{"compound": "tetragonal TiV5Cr2", "space_group": "I4/mmm", "method": "WC", "average DOS within approximately ±0.2 eV of the Fermi level [states/eV per atom]": 1.588}
{"compound": "trigonal ZrTaSTe3", "space_group": "P3m1", "method": "rVV10", "c33 [GPa]": 45.36, "c44 [GPa]": 13.89, "Poisson's ratio (Hill)": 0.251}
{"compound": "MgZn3Se4", "space_group": "Cm", "method": "DFT-r2SCAN", "hole effective mass (harmonic mean over directions) [m₀]": 0.399}
{"compound": "tetragonal PtNi2Si6", "space_group": "I4/mmm", "method": "DFT (LDA)", "average DOS within approximately ±0.2 eV of the Fermi level [states/eV per atom]": 0.304}
{"compound": "MoMnCo6", "space_group": "P-6m2", "method": "DFT-r2SCAN", "remark": "doubtful", "net magnetic moment μ [Bohr magnetons per atom]": 1.25}
{"compound": "V2Rh3", "space_group": "I4/mmm", "system": "on the lattice of V2Pd3", "method": "DFT-PBEsol", "average DOS within approximately ±0.2 eV of the Fermi level [states/eV per atom]": 1.323}
{"compound": "orthorhombic Sr3LiPd3", "space_group": "Cmcm", "system": "under +1.8% shear between [010] and [100]", "method": "SevenNet-l3i5 (machine-learned potential)", "E_strained − E_unstrained [meV/atom]": 0.453, "τ_shear [GPa]": 0.309}
{"compound": "monoclinic Zr3PdSi3", "space_group": "C2/m", "system": "biaxial ε_∥ = +3%, (001) plane", "method": "DFT-PBEsol", "average DOS within approximately ±0.4 eV of the Fermi level [states/eV per atom]": 0.468, "E_strained − E_unstrained [meV/atom]": 26.59, "⟨σ_∥⟩ (tension positive) [GPa]": 8.006}
{"compound": "tetragonal Ti5Ir", "space_group": "P4/mmm", "method": "DFT-HSE06", "average DOS within approximately ±0.2 eV of the Fermi level [states/eV per atom]": 0.791}
{"compound": "cubic CoIn2", "space_group": "Fm-3m", "method": "SCAN", "remark": "doubtful: a missing or small moment may come from starting with too little spin, or none", "average DOS within approximately ±0.2 eV of the Fermi level [states/eV per atom]": 0.792, "average v_F [10⁵ m/s]": 5.255}
{"compound": "orthorhombic RuIr2Co", "space_group": "Pmmm", "system": "collinear up-up-down state", "method": "DFT-PBEsol", "calculated E_g [eV]": 0.00}
{"compound": "fcc Co", "system": "-3% [001] uniaxial strain, lateral dimensions fixed", "method": "EAM (force field)", "E_strained − E_unstrained [meV/atom]": 8.801, "axial stress under uniaxial loading (tensile positive) [GPa]": -8.276}
{"compound": "hexagonal ordered Ta0.5Nb0.5C", "space_group": "P-6m2", "method": "DFT-r2SCAN", "lowest Γ-point phonon frequency excluding acoustic modes (imaginary reported as negative) [cm-1]": 153.2}
{"compound": "monoclinic Rh3Cu7", "space_group": "Cm", "method": "DFT-HSE06", "calculated E_g [eV]": 0.00}
{"compound": "orthorhombic MgCdHgSe3", "space_group": "C222_1", "system": "lattice fixed to that of MgCdHgS3", "method": "MN12-SX", "calculated E_g [eV]": 2.37}
{"compound": "Cd4ZnSTe4", "space_group": "R3m", "method": "PET-OMAD-S (machine-learned potential)", "bulk modulus B_0 [GPa]": 44}
{"compound": "orthorhombic ordered Mg0.25Cd0.75Te", "space_group": "Pmm2", "method": "DFT-HSE06", "calculated E_g [eV]": 1.90}
{"compound": "rhombohedral Mn4GaSn3", "space_group": "R3", "method": "DFT-PBEsol", "net magnetic moment μ [Bohr magnetons per atom]": 1.15}
{"compound": "NiAuAl4", "space_group": "P3m1", "method": "SCAN", "remark": "doubtful", "average DOS within approximately ±0.2 eV of the Fermi level [states/eV per atom]": 0.328}
{"compound": "Cd2Hg2Zn4SeS7", "space_group": "Pm", "system": "+4.5% shear strain between [010] and [001]", "method": "PET-OMAD-S (machine-learned potential)", "E_strained − E_unstrained [meV/atom]": 2.496, "τ_shear [GPa]": 0.775}
{"compound": "orthorhombic Pd3Zn", "space_group": "Cmmm", "system": "lattice fixed to that of Pd3Au", "method": "DFT-PBEsol", "average DOS within approximately ±0.2 eV of the Fermi level [states/eV per atom]": 0.917, "average v_F [10⁵ m/s]": 3.712, "VRH shear modulus G [GPa]": 44.40, "VRH-averaged elastic modulus E [GPa]": 119.6, "Poisson's ratio (Hill)": 0.346, "polycrystalline longitudinal sound velocity [km/s]": 4.233}
{"compound": "monoclinic TaWMo2S8", "space_group": "Cm", "method": "r2SCAN+D3(BJ)", "average DOS within approximately ±0.4 eV of the Fermi level [states/eV per atom]": 0.246}
{"compound": "hexagonal DyFe3B2", "space_group": "P6/mmm", "method": "DFT-PBEsol", "ρ [g/cm^3]": 9.211, "average distance from each atom to its closest neighbor [Å]": 2.191, "a-axis lattice constant [Å]": 5.028, "lattice constant c [Å]": 2.895, "average of the 4 shortest interatomic distances from the Fe site [Å]": 2.050}
{"compound": "CdI2-type TiTe2", "method": "HSE06+D3(BJ)", "atomic volume [Å³ per atom]": 24.4, "experiment": "volume 26.76 Å³/atom (diffraction)"}
{"compound": "orthorhombic BeHg4Se3S2", "space_group": "Imm2", "method": "DFT-PBEsol", "formation energy per atom [eV/atom]": -0.27}
{"compound": "orthorhombic BiNbO4", "space_group": "Cmc2_1", "system": "biaxial ε_∥ = +0.75%, (001) plane", "method": "DFT-PBEsol", "hole effective mass (harmonic mean over directions) [m₀]": 1.399, "E_strained − E_unstrained [meV/atom]": 0.932, "⟨σ_∥⟩ (tension positive) [GPa]": 1.778}
{"compound": "tetragonal Ca5Bi2O2", "space_group": "P4/mmm", "method": "evGW0@r2SCAN", "E_onset (α = 10 μm⁻¹) [eV]": 2.723, "spectral reflectance at 589 nm [%]": 23.48, "refractive index at a wavelength of 589 nm": 2.880, "imaginary part of the refractive index at 589 nm": 0.008, "refractive index at a wavelength of 193 nm": 1.546, "imaginary part of the refractive index at 193 nm": 2.351}
{"compound": "orthorhombic Ba2InP2", "space_group": "Cmc2_1", "method": "DFT-HSE06", "calculated E_g [eV]": 0.00}
{"compound": "stannite Cu2HgSnS4", "method": "DFT-r2SCAN", "a-axis lattice constant [Å]": 5.589, "lattice constant c [Å]": 10.93, "ρ [g/cm^3]": 5.590, "average distance from each atom to its closest neighbor [Å]": 2.358, "minimum first-shell distance around S [Å]": 2.308, "distance from sulfur to the furthest atom in its first coordination sphere [Å]": 2.573, "experiment": "a = 5.575 Å (tetragonal), density 5.66 g/cm³ (tetragonal, X-ray density)"}
{"compound": "trigonal ordered In0.25Ga0.75P0.75Sb0.25", "space_group": "P3m1", "method": "PET-OMAD-S (machine-learned potential)", "remark": "without LO-TO splitting", "top zone-centre optical mode [cm-1]": 357}
{"compound": "TaSn3SSe7", "space_group": "P3m1", "system": "+1% biaxial strain in the (0001) plane", "method": "DFT (LDA)", "average DOS within approximately ±0.4 eV of the Fermi level [states/eV per atom]": 0.234}
{"compound": "Cs2Rb2TeSe", "space_group": "Aem2", "method": "DFT-r2SCAN", "atomic volume [Å³ per atom]": 51.2}